trigonal ScGe<sub>2</sub>SbSe<sub>5</sub> [P3m1], uniaxial strain ∥ [1-100]: +3% | optB88-vdW | calculated smallest direct gap: 0.675 eV
rhombohedral B<sub>5</sub>P<sub>3</sub>As<sub>2</sub> [R3m], [0001] axis strained by +3%, remaining dimensions unchanged | PBEsol (remark: without LO-TO splitting) | top zone-centre optical mode: 749 cm⁻¹
ZrSiC2 [R3m], +2.4% biaxial strain in the (0001) plane | PBEsol | strain energy: 14.04 meV atom⁻¹ | direction-averaged in-plane stress σ<sub>ip</sub> (positive for tension): 7.013 GPa
rhombohedral IrAuZn<sub>2</sub>Ge<sub>2</sub> [R3m] | PET-OMat-S (machine-learned potential) | lowest Γ-point phonon frequency excluding acoustic modes (imaginary reported as negative): 39.22 cm⁻¹
hexagonal Ag<sub>2</sub>Hg [P6/mmm], at the lattice parameters of Ag<sub>2</sub>Bi | MACE-MPA-0 (machine-learned potential) (remark: without LO-TO splitting) | top zone-centre optical mode: 123 cm⁻¹
orthorhombic MgSiN<sub>2</sub> [Pna2<sub>1</sub>], [010] axis strained by +2.4%, remaining dimensions unchanged | PET-OMat-S (machine-learned potential) | strain energy: 5.496 meV atom⁻¹ | stress along the uniaxial loading direction (positive for tension): 6.644 GPa
monoclinic CoPd [C2/m] | PBE | mean density of states in a window of roughly ±0.2 eV centred on E<sub>F</sub>: 1.176 states/eV per atom | Fermi velocity averaged over the Fermi surface: 2.657 10⁵ m/s | spin polarisation in the vicinity of the Fermi level: -78.06 % | maximum site-projected spin moment: 1.968 μ_B; vs experiment: CoPd (phase not stated): ordered moment = 2 μB (for Co, neutron diffraction)
hexagonal YAlO3 [P63/mmc] | PBE0@PBE | calculated smallest direct gap: 6.297 eV
rock-salt BaS [Fm-3m] | PBE (remark: without LO-TO splitting) | top zone-centre optical mode: 138 cm⁻¹; vs experiment: highest zone-centre phonon = 150 cm⁻¹ (infrared reflection TO mode)
tetragonal Sr<sub>2</sub>HfSnO<sub>6</sub> [I4/m] | WC | formation energy per atom: -3.06 eV atom⁻¹
cubic Laves phase NaAu<sub>2</sub> | vdW-DF-cx | mean atomic volume: 20.4 Å³ per atom; vs experiment: volume = 20.16 Å³/atom (diffraction)
tetragonal MgHfS<sub>3</sub> [P4mm] | RPBE | calculated smallest direct gap: 1.351 eV